DFT results

Crystal & Symmetry & Functional & Volume [Å³ per atom] & lab value \\
\hline
TlSrO₂Cl & P2₁/m & r²SCAN & 24 & - \\
TiV₂Au & P4₂/mmc & r²SCAN & 15 & - \\
Nb₅Mo₄Fe & P4/mmm & r²SCAN & 16 & - \\
Ca₂C & P4/mmm & r²SCAN & 28 & - \\
Zr₃RhSe & Cmcm & r²SCAN & 21 & - \\
Sr₂InSi & Amm2 & r²SCAN & 32 & - \\
Sc₃MoRu₄ & R3̄m & r²SCAN & 16 & - \\
Y₄Rh₂Ga & R3̄m & r²SCAN & 23 & - \\
TlLuGeS₃ & P2₁/m & r2SCAN+rVV10 & 25 & - \\
YTiS₃ & P2₁/c & r²SCAN & 19 & - \\
Sc₃AgC & Imma & r²SCAN & 18 & - \\
SrZrPt₂ & P4/mmm & r²SCAN & 22 & - \\
CaScSi₂ & Amm2 & r²SCAN & 21 & - \\
Rb₂Ag₂HfTe₄ & C222 & r2SCAN+rVV10 & 34 & - \\
NiAs-type platinum monobismuthide & - & r²SCAN & 23 & volume 22.13 Å³/atom (diffraction) \\
Zr₂Co & C2/m & r²SCAN & 19 & Zr2Co (I4/mcm): volume 18.62 Å³/atom (diffraction) \\